Calculated properties

Formula; Space group; Theory; Result; experiment
(NO2)TaF6; Cmmm; r2SCAN + SOC; "spin-splitting energy ΔE (VB) 0.00 meV; valence-band linear Rashba/Dresselhaus spin-splitting coefficient 0.00 eV Å; energy separation of the spin-split conduction bands 0.00 meV; conduction-band spin-splitting coefficient α 0.00 eV Å"; -
TiNbMo6; Amm2; r²SCAN; "N_3d(E_F) of Ti in states/(eV·Ti atom) 0.51; N_4d(E_F) of Nb in states/(eV·Nb atom) 0.36; N_4d(E_F) of Mo in states/(eV·Mo atom) 0.45"; -
Sr2Ca2Au3; R-3m; r²SCAN; "wavelength of the dip in R(λ) 430 nm; reflectance at the local minimum of the reflection spectrum 21 %"; -
Ca2ZnAsP; Cmc21; r²SCAN; splitting of the top two valence bands 0.07 eV; -
Y2Mg3Fe2; Cmmm; r²SCAN; (ρλ)_max (worst transport axis) 38.7 ×10⁻¹⁶ Ω m²; -
CaRhTeO6; P-31c; r²SCAN; bulk modulus B_0 112 GPa; -
Sc5Si2S2; Cmce; r²SCAN; volume per atom 18 A^3/atom; -
ordered BeTe0.5Se0.5; I-42d; r²SCAN; "n(Te 5s) per atom summed over filled states 1.4; tellurium 5s band centre (filled states only, valence band top at zero) -10.97 eV; n(Te 5p) per atom summed over filled states 4.1; tellurium 5p band centre (filled states only, valence band top at zero) -2.45 eV; n(Se 4p) per atom summed over filled states 4.3; selenium 4p band centre (filled states only, valence band top at zero) -3.33 eV"; -
LaAlS3; Pna21; HSE; calculated band-gap energy 3.4 eV; -
KGd(SO4)2; P-1; r²SCAN; "mean Bader atomic volume of potassium 19.6 Å3; mean Bader atomic volume of gadolinium 14.2 Å3; mean Bader atomic volume of sulfur 3.4 Å3; mean Bader atomic volume of oxygen 15.2 Å3"; -
V2OF7; Pc; r2SCAN+U+rVV10; "mean Bader charge on vanadium atoms 2.47 e; mean Bader charge on oxygen atoms -0.80 e; mean Bader charge on fluorine atoms -0.59 e"; -
K2CuP2O7; P-421m; r2SCAN+U; volume per atom 15 A^3/atom; volume = 14.76 Å³/atom (100 K, diffraction)
KHfH2Cl8; P-1; r2SCAN+rVV10; "in-plane hole effective mass m*_h,∥ 8.2 m0; hole DOS effective mass 9.7 m0; effective density of states in the valence band at 300 K 7.6e+20 cm^-3; energy separation to the next valence band of the same spin 0.05 eV; energy separation between the spin-up and spin-down valence-band maxima 0.03 eV"; -
Np3O7F; Cmmm; r2SCAN+U; formation energy from the elements -3.2 eV/atom; -
ZrMn2BC; Cmcm; r²SCAN; "mean Bader atomic volume of zirconium 12.0 Å3; mean Bader atomic volume of manganese 10.3 Å3; mean Bader atomic volume of boron 11.1 Å3; mean Bader atomic volume of carbon 11.9 Å3"; -
C11H7ClFN3O; Cc; HSE; calculated band-gap energy 3.3 eV; -
CuMnOsO6; P-31c; r2SCAN+U; DOS at the Fermi level (SOC included) 0.37 per eV per atom; -
MnGeS3; P21/c; r2SCAN+rVV10; "size of the Ge NMR quadrupolar coupling C_Q 11.6 MHz; highest ν_NQR(Ge) 1.78 MHz"; -
Sr3Ag4Ge4; Immm; r²SCAN; "real part ε_1 of the complex permittivity for 633 nm light 0.08; dielectric loss factor ε″ at 633 nm wavelength 9.0"; -
C14H9ClF2O2S; P-1; r2SCAN+rVV10; "effective mass m_n* for electrons 3° away from [101] 2.1 m0; effective electron mass at 19° to the b* axis 23 m0; effective mass m_n* for electrons 20° away from [1−1−1] 36 m0"; -
C13H9ClN4OS; P-1; HSE; "calculated direct band gap 3.58 eV; calculated band-gap energy (incl. SOC) 3.50 eV"; -
SrAu4Ga; Cmcm; r²SCAN; "L* (CIELAB colour) 89; redness (a*) -2; b* (CIELAB color) 6; metric chroma C*_ab 6"; -
Ni2NbBO6; Pnma; r2SCAN+U; "n(Ni 3d) per atom summed over filled states 8.2; nickel 3d band centre (filled states only, valence band top at zero) -2.42 eV; n(Nb 4d) per atom summed over filled states 2.5; niobium 4d band centre (filled states only, valence band top at zero) -4.04 eV; n(B 2p) per atom summed over filled states 0.9; boron 2p band centre (filled states only, valence band top at zero) -5.58 eV"; -
Ta2Nb6Mo; P-1; r²SCAN; "size of the Mo NMR quadrupolar coupling C_Q 1.26 MHz; highest ν_NQR(Mo) 0.347 MHz"; -
HfGaAl; Imma; r²SCAN; "principal EFG component V_zz at the Hf site 1.28 ×10²¹ V/m²; η of the EFG at Hf 0.11; size of the Hf NMR quadrupolar coupling C_Q 104 MHz; highest ν_NQR(Hf) 22.3 MHz; principal EFG component V_zz at the Ga site 3.10 ×10²¹ V/m²; η of the EFG at Ga 0.41"; -
Bi3O4Br; Pnna; r2SCAN + SOC; "spin-splitting energy ΔE (VB) 0.00 meV; valence-band linear Rashba/Dresselhaus spin-splitting coefficient 0.00 eV Å; energy separation of the spin-split conduction bands 0.00 meV; conduction-band spin-splitting coefficient α 0.00 eV Å"; -
MoIr5Ga4; P4/mmm; r²SCAN; "bare Drude plasma energy 5.32 eV; lowest principal unscreened plasma frequency 5.02 eV; energy of the lowest-lying plasmon 22.58 eV; LSPR quality factor −ε′/ε″ (λ = 633 nm) 0.05; solar absorptance α_s (opaque) 40 %; fraction of daylight transmitted by a 10-nm-thick film 26 %"; -
Cs3KPo2O6; P-3m1; r2SCAN + SOC; "spin-splitting energy ΔE (VB) 0.00 meV; valence-band linear Rashba/Dresselhaus spin-splitting coefficient 0.00 eV Å; energy separation of the spin-split conduction bands 0.00 meV; conduction-band spin-splitting coefficient α 0.00 eV Å"; -
LiIn(CN2)2; Pbcn; r²SCAN; "single-crystal elastic constant C11 304 GPa; single-crystal elastic constant C12 51.4 GPa; single-crystal elastic constant C13 43.1 GPa; single-crystal elastic constant C22 82.8 GPa; single-crystal elastic constant C23 35.4 GPa; single-crystal elastic constant C33 98.7 GPa"; -
Cs2KRh(CN)6; P21/c; HSE06 + SOC; effective density of states in the valence band at 300 K 2.1e+21 cm^-3; -
Cs2WF6; P-3m1; r2SCAN+U; magnetization 0.14 T; -
BaMg5Sb4; P-3m1; r2SCAN+rVV10 shifted to the HSE06 gap; "n_∞ 3.19; high-frequency dielectric constant ε_∞ 10.2; index of refraction at 589 nm 4.00; optical anisotropy Δn in the long-wavelength limit 0.126; birefringence value (Δn) at λ = 589 nm 0.339; absorption threshold for vertical transitions at α = 1 μm⁻¹ 1.79 eV"; -